| Crystal | Space group | System | Functional | Remark | Bulk modulus B0 [GPa] | experiment |
|---|---|---|---|---|---|---|
| Mg1 Te4 Y2 | R-3m, No. 166 | on the lattice of MgBi2Te4 | r2SCAN+D3(BJ) | - | 29 | - |
| Al8 Co2 Ni2 Ru1 W3 | Fmmm, No. 69 | - | r²SCAN | - | 190 | - |
| Hf1 Pd1 | P4/nmm, No. 129 | - | PET-MAD-S 1.6 (machine-learned potential) | - | 116 | - |
| La3 O6 Y1 | R-3, No. 148 | - | PBEsol | - | 98 | - |
| Al1 Co1 Nb1 Ru1 | F-43m, No. 216 | - | PBEsol | - | 225 | - |
| Mg1 Pb1 S3 Sn1 | P3m1, No. 156 | - | BEEF-vdW | - | 57 | - |
| Cd3 Mg1 S2 Se2 | R3m, No. 160 | - | PET-OMat-S (machine-learned potential) | - | 49 | - |
| C2 Ga2 Ti1 Zr3 | P3m1, No. 156 | on the lattice of Zr3TiC2Sn2 | r²SCAN | - | 100 | - |
| Co4 Nb1 Sc3 | P4/mmm, No. 123 | - | SevenNet-0 (machine-learned potential) | - | 145 | - |
| Fe2 Ge1 Ni9 | P4/mmm, No. 123 | - | MACE-MPA-0 (machine-learned potential) | - | 203 | - |
| Co7 Rh5 | P3m1, No. 156 | - | MACE-MPA-0 (machine-learned potential) | - | 224 | - |
| zinc-blende HgTe | - | - | MACE-MPA-0 (machine-learned potential) | - | 38 | bulk modulus 42.3 GPa |
| Cs2 Ge1 Mg1 S4 | I-42m, No. 121 | - | BLYP+D3 | - | 21 | - |
| Cr2 O5 Pb1 | P21/m, No. 11 | - | r²SCAN | not the ground state | 72 | - |
| Ga1 Hf2 Nb1 | Cmcm, No. 63 | on the lattice of Hf2NbAl | PET-OMat-S (machine-learned potential) | - | 115 | - |
| Zr2AlC MAX phase | P63/mmc | - | HSE06 | - | 135 | - |
| Li1 Mg1 Pd1 Sn1 | P-42m, No. 111 | - | PET-OMat-S (machine-learned potential) | - | 67 | - |
| InTaP2O8 | C2/m | - | SevenNet-0 (machine-learned potential) | - | 32 | - |
| ScInSe3 | R3m | on the lattice of YInSe3 | r2SCAN+D3(BJ) | - | 21 | - |
| Cd2 Mg2 S3 Te1 | R3m, No. 160 | - | r²SCAN | - | 53 | - |
| MgPb3Se2Te2 | Cmm2 | - | PBEsol | - | 41 | - |
| Mn2Fe4PtNi5 | Pmm2 | - | PET-OMat-S (machine-learned potential) | - | 112 | - |
| Ti2Co2Ag | P4/mbm | - | PET-OMat-S (machine-learned potential) | - | 145 | - |
| Au1 Sn1 Sr2 | Amm2, No. 38 | on the lattice of Sr2AuAl | PBEsol | - | 44 | - |
| Au3 Bi2 K1 Rb2 | R-3m, No. 166 | - | PBEsol | - | 19 | - |
| Rh1 Si2 Zn1 | Pmmn, No. 59 | - | PET-OMat-S (machine-learned potential) | - | 126 | - |
| Co2 Hf1 P2 | I4/mmm, No. 139 | - | MACE-MPA-0 (machine-learned potential) | - | 209 | - |
| Br2 Ga1 | C2/m, No. 12 | - | rev-vdW-DF2 | - | 13 | - |
| Au5 Fe2 Si1 | Pbam, No. 55 | - | PBEsol | not the ground state | 159 | - |
| Ni1 P2 Ru1 Ti2 | I-42d, No. 122 | - | MACE-MPA-0 (machine-learned potential) | - | 176 | - |
| TiB12 | Fm-3m | on the lattice of HfB12 | r²SCAN | - | 221 | - |
| Li4RhAg3 | R-3m | - | r²SCAN | - | 60 | - |